Simulation summary

With DFT (LDA), we obtain for Li<sub>2</sub>ZnBr<sub>2</sub>I<sub>2</sub> (P1) (remark: doubtful: it includes the strain energy of another functional's geometry) a heat of formation of -1.35 eV/atom.

Measurements on WN (P-6m2) find a volume of 10.23 Å³/atom (diffraction). With rSCAN, we obtain for tungsten mononitride (WN) (P6<sub>3</sub>/mmc) an atomic volume of 10.0 A^3/atom.

With rVV10, we obtain for C<sub>16</sub>H<sub>6</sub>N<sub>4</sub>O<sub>4</sub> (P2<sub>1</sub>) (under an applied pressure of 3 GPa) a lowest ω<sub>opt</sub>(Γ) (< 0 if imaginary) of 39.04 cm⁻¹.

Calculations on AuAlO<sub>2</sub> (Pna2<sub>1</sub>) (using the AgAlO<sub>2</sub> cell parameters) with TM yield an electron band mass of 0.75 m0.